Simulation summary

tetragonal Pt₃Pd (I4/mmm)
functional: r²SCAN+SOC
density of states within about 0.2 eV of the Fermi level: 1.602 states/eV per atom
mean Fermi velocity: 2.887 10⁵ m/s

cubic PtTiSi (F4̄3m)
functional: MS1
volume: 17 Å³ per atom

monoclinic ThBaRb₂S₄ (P2/m)
functional: HISS
calculated smallest direct gap: 3.524 eV

In4Ga3N7 (R3m)
functional: GGA-PBEsol
remark: without LO-TO splitting
highest zone-center phonon: 683 cm⁻¹

hexagonal Rb₃P (rubidium phosphide) (P6₃/mmc)
functional: SCAN
volume: 40 Å³ per atom

pyrochlore Sc2Si2O7 (Fd-3m), -3% biaxial strain in the (111) plane
functional: r²SCAN
mean in-plane stress, positive in tension: -16.91 GPa

rhombohedral GaBa (R3̄m), uniaxial [112̄0] strain of +3%
functional: BEEF-vdW
remark: without LO-TO splitting
highest zone-center phonon: 188 cm⁻¹

monoclinic SnNa₂MgSSe₃ (Cm)
functional: PET-OMat-S (machine-learned potential)
bulk modulus: 29 GPa

orthorhombic Ti₂MgO₄ (Cmcm)
functional: SOGGA11
density of states within about 0.4 eV of the Fermi level: 0.427 states/eV per atom

Y2Si3N6 (C2/m)
functional: SG4
remark: doubtful: it includes the strain energy of another functional's geometry
formation energy: -1.1 eV per atom

orthorhombic ZnCdSeTe (I2₁2₁2₁), external pressure of 4 GPa
functional: HSE
lowest optical phonon at the zone centre (negative if imaginary): 40.16 cm⁻¹

SiGe (P3m1), +3% biaxial strain in the (0001) plane
functional: GFN1-xTB (tight binding)
remark: without LO-TO splitting
highest zone-center phonon: 323 cm⁻¹
lab value: Si0.5Ge0.5 (diamond-type random alloy, Fd-3m): highest zone-centre phonon = 490 cm⁻¹ (film, 300 K, Raman scattering)

chalcopyrite CuBSe₂ (I4̄2d)
functional: HSE03
calculated band gap: 2.2 eV

trigonal WVSi₂C₄ (P3m1)
functional: HSE
remark: without LO-TO splitting
highest zone-center phonon: 864 cm⁻¹

Hg2Zn5S5Te2 (R3m)
functional: PET-OMat-S (machine-learned potential)
bulk modulus: 52 GPa

NiAs-type CuSn, shear strain of +4.5% between the [0001] and [112̄0] directions
functional: GGA-PBEsol
calculated band gap: 0.0 eV